Calculated properties

Formula & Symmetry & Theory & R2SCAN gap without the coupling [eV] & lab value \\
\hline
Cs3Na3CdBr8 & No. 166 & r2SCAN & 3.89 & - \\
Rb3Sc2Cl9 & No. 167 & r2SCAN & 4.24 & - \\
SrSn(PO4)2 & No. 12 & r2SCAN & 4.61 & SrSn(PO4)2 (phase not stated): optical gap = 3.76 eV (UV absorption edge, UV-Vis absorption) \\
Sr2ZrTiO6 & No. 225 & r2SCAN & 2.91 & - \\
C16H19FO & No. 4 & r2SCAN & 3.78 & - \\
Li3PaSn2Se6 & No. 12 & r2SCAN & 0.87 & - \\
PtSiSb & P21/c & r2SCAN & 0.18 & - \\
KPb2LaCl8 & Pmmm & r2SCAN & 3.80 & - \\
Ra2AsBr & No. 166 & r2SCAN & 1.46 & - \\
Cs2SrNb2O7 & No. 12 & r2SCAN & 2.16 & - \\
Ba6Rh2AsI3 & No. 12 & r2SCAN & 1.21 & - \\
KBiMo2O8 & P-3m1 & r2SCAN & 3.77 & - \\
Ag4ScF7 & No. 12 & r2SCAN & 1.31 & - \\
Mg2GaVO6 & No. 146 & r2SCAN & 2.49 & - \\
Cs2CeAs2O6 & C2/m & r2SCAN & 1.33 & - \\
In(TeO3)F & P21/c & r2SCAN & 4.01 & - \\
Cs2RbLaCl6 & No. 12 & r2SCAN & 5.43 & - \\
TeS2O8 & No. 12 & r2SCAN & 2.26 & - \\
RbSrInBr6 & P-31c & r2SCAN & 3.43 & - \\
C14H15N3O3 & No. 2 & r2SCAN & 2.39 & - \\
CuI2Cl & P21/m & r2SCAN & 0.65 & - \\
Rb2CuGeCl5 & No. 36 & r2SCAN & 1.60 & - \\
rubidium hexachlorostannate(IV) & No. 225 & r2SCAN & 2.96 & optical gap = 4.42 eV (powder, diffuse reflectance) \\
MgV2Te2O10 & P-1 & r2SCAN & 2.21 & - \\
Ag2BeSiS4 & No. 82 & r2SCAN & 2.70 & - \\
C4H3N3 & No. 7 & r2SCAN & 4.55 & - \\
C6H16Cl6HfN2S2 & No. 14 & r2SCAN & 4.08 & - \\
C10H8F3NO3S & No. 4 & r2SCAN & 4.40 & - \\
C20H15N3O & P-1 & r2SCAN & 2.98 & - \\
SrCaF4 & R-3m & r2SCAN & 7.62 & - \\
beta-zirconium nitride iodide & - & r2SCAN & 0.99 & - \\
Y(OH)2F & No. 11 & r2SCAN & 5.30 & - \\